When P substituting for N (next to 1 In, 2 Sc and 3 Y) in Y3Sc3In2N8 (P2/m) (1 in 16) is calculated with DFT-HSE06, the theoretical widest gap near the Fermi level is 1.190 eV and the theoretical gap between filled and empty levels is 1.190 eV.

We ran DFT-PBEsol on AgZnPO4 (silver zinc phosphate) (I-4) and found that its lowest optical phonon at the zone centre (negative if imaginary) is 70.19 cm⁻¹.

When the point defect V(In)[0] (site 6 of 7) in ordered In0.875Ga0.125Se0.875S0.125 (Pm) (32-atom cell, from the pure elements) is calculated with MACE-MPA-0+D3(BJ) (machine-learned potential), the defect formation energy is 2.06 eV.

When Ba2SrAu6 (P6/mmm) is calculated with DFT-r2SCAN, the energy of formation is -0.80 eV per atom.

When ScZr4Ru5 (P4/mmm) is calculated with DFT-r2SCAN, the volume is 17.2 Å³ per atom.

We ran DFT-PBEsol on the (110) face of IrNiCu2 (P4mm) (7.4 Å film) and found that its work function is 5.08 eV.

When the point defect V(Se)[0] (site 3 of 3) in TaWSe3Te (P-6m2) (36-atom cell) is calculated with r²SCAN+rVV10, the mean outward shift of the defect site's first shell of neighbours is -0.001 Å and the largest shift of a host atom is 0.085 Å.

Measurements on VPd3 (I4/mmm) find a shear modulus of 75.5 GPa (ultrasonic sound velocities at 10 MHz). We ran MEAM (force field) on VPd3 (Pm-3m) and found that its shear modulus (Hill average) is 64.38 GPa, its Young's modulus (Hill average) is 176.1 GPa, its elastic constant C11 is 271.2 GPa, its elastic constant C12 is 196.4 GPa, its elastic constant C44 is 92.62 GPa and its Poisson's ratio (Hill average) is 0.367.